DFT results

Ca<sub>4</sub>Ni<sub>4</sub>Si<sub>3</sub>Ge [R3, rhombohedral], (0001) in-plane biaxial strain of +4.5%; HISS; calculated E<sub>g</sub> 0.0 eV
MoCo<sub>3</sub> [P-6m2, hexagonal]; GGA-PBEsol; E<sub>f</sub> 0.2 eV per atom [experiment: MoCo3 (P63/mmc): formation enthalpy = -21.2 kJ/mol, or -0.05493 eV/atom (298 K, solid-electrolyte emf data)]
Sc<sub>6</sub>WO<sub>12</sub> [R-3, rhombohedral]; PET-OMAD-S+D3(BJ) (machine-learned potential); mean atomic volume 11 Å³/atom [experiment: volume = 11.64 Å³/atom (diffraction)]
Y<sub>3</sub>Ga<sub>2</sub>Al<sub>2</sub>N<sub>7</sub> [R3m, rhombohedral]; PET-OMat-S (machine-learned potential); mean atomic volume 12 Å³/atom
Cu<sub>3</sub>NbSe<sub>4</sub> [I-42m, tetragonal]; r²SCAN; mean atomic volume 22 Å³/atom
C<sub>12</sub>H<sub>14</sub>N<sub>4</sub>O<sub>6</sub>Cd [P-1, triclinic]; r²SCAN+D3(BJ); CBM effective mass 1.77 mₑ
Ta3Ru [P4/mmm]; r²SCAN; average DOS within approximately ±0.2 eV of the Fermi level 0.375 states/eV per atom; Fermi-surface average of v<sub>F</sub> 6.191 10⁵ m/s
FeMn [Pm-3m, cubic]; DFT-LDA (remark: doubtful: it includes the strain energy of another functional's geometry); relative total energy (Pmma phase taken as zero) 387.7 meV/atom
La<sub>2</sub>RhPdB<sub>2</sub>N<sub>2</sub> [P-4m2, tetragonal]; HSE; mean atomic volume 14 Å³/atom
TiCu<sub>3</sub> [Pm-3m, cubic]; GGA-PBEsol; wavenumber of the lowest-lying optical phonon at the Brillouin zone centre (negative if imaginary) 135.7 cm^-1
CaSn<sub>2</sub>Zn<sub>3</sub>O<sub>6</sub> [P4mm, tetragonal]; HSE06+D3(BJ) (remark: doubtful); calculated E<sub>g</sub> 0.7 eV
In<sub>2</sub>BiS<sub>4</sub> [Imma, orthorhombic], uniaxial strain ε = +3% along [010]; r²SCAN; distance from sulfur to the furthest atom in its first coordination sphere 2.835 Å; average transverse strain -1.380 %
MgZnCu<sub>2</sub>N [P4/mmm, tetragonal]; GGA-PBEsol; calculated E<sub>g</sub> 0.0 eV
MoCo<sub>2</sub>NiSi<sub>5</sub> [Cm, monoclinic], uniaxial strain ε = +0.5% along [001]; MACE-MPA-0 (machine-learned potential); mean atomic volume 14 Å³/atom
PbBiAsO<sub>5</sub> [P-1, triclinic]; r²SCAN+rVV10; CBM effective mass 0.65 mₑ
Al6BAs7 [R3m], +1.5% biaxial strain in the (0001) plane; PET-OMat-S (machine-learned potential); mean atomic volume 23 Å³/atom
Pt<sub>2</sub>Co<sub>5</sub>Cu [Cmmm, orthorhombic]; PET-OMat-S (machine-learned potential); E<sub>f</sub> 0.0 eV per atom
ordered Hf<sub>0.75</sub>Zr<sub>0.25</sub>O<sub>2</sub> [I-42m, tetragonal], (001) in-plane biaxial strain of +1%; r²SCAN (remark: doubtful); hole eff. mass (directional harmonic avg.) 1.544 mₑ
RuCoNi2 [Imm2], +1.5% uniaxial strain along [001]; PET-OMat-S (machine-learned potential); mean atomic volume 12 Å³/atom
La<sub>3</sub>Hg<sub>3</sub>Sb<sub>4</sub> [I-43d, cubic]; GGA-PBEsol; mean atomic volume 28 Å³/atom
C<sub>12</sub>H<sub>30</sub>I<sub>4</sub>N<sub>2</sub> [C2/m, monoclinic]; GGA-PBEsol; total (electronic + ionic) dielectric constant 8
C<sub>16</sub>H<sub>8</sub>F<sub>6</sub>O<sub>6</sub>S<sub>2</sub> [P-1, triclinic], under an applied pressure of 6 GPa; r²SCAN+D3(BJ) (remark: doubtful: the cell isn't fully relaxed); mean atomic volume 9 Å³/atom [experiment: C16H8F6O6S2 (P-1) at ambient pressure: volume = 11.34 Å³/atom (100 K, diffraction)]
Sn<sub>2</sub>MnSe<sub>3</sub>S<sub>3</sub> [Cm, monoclinic], (001) in-plane biaxial strain of +1.5%; rVV10; largest on-site spin moment 3.013 μ_B; E<sub>strain</sub> 2.479 meV/atom; average of the two in-plane principal stresses (tension taken as positive) 1.069 GPa
Na<sub>2</sub>GaI<sub>3</sub> [C2/m, monoclinic], C2/m-ordered; SCAN (remark: doubtful: it includes the strain energy of another functional's geometry); total energy with respect to the Immm-ordered phase 1.818 meV/atom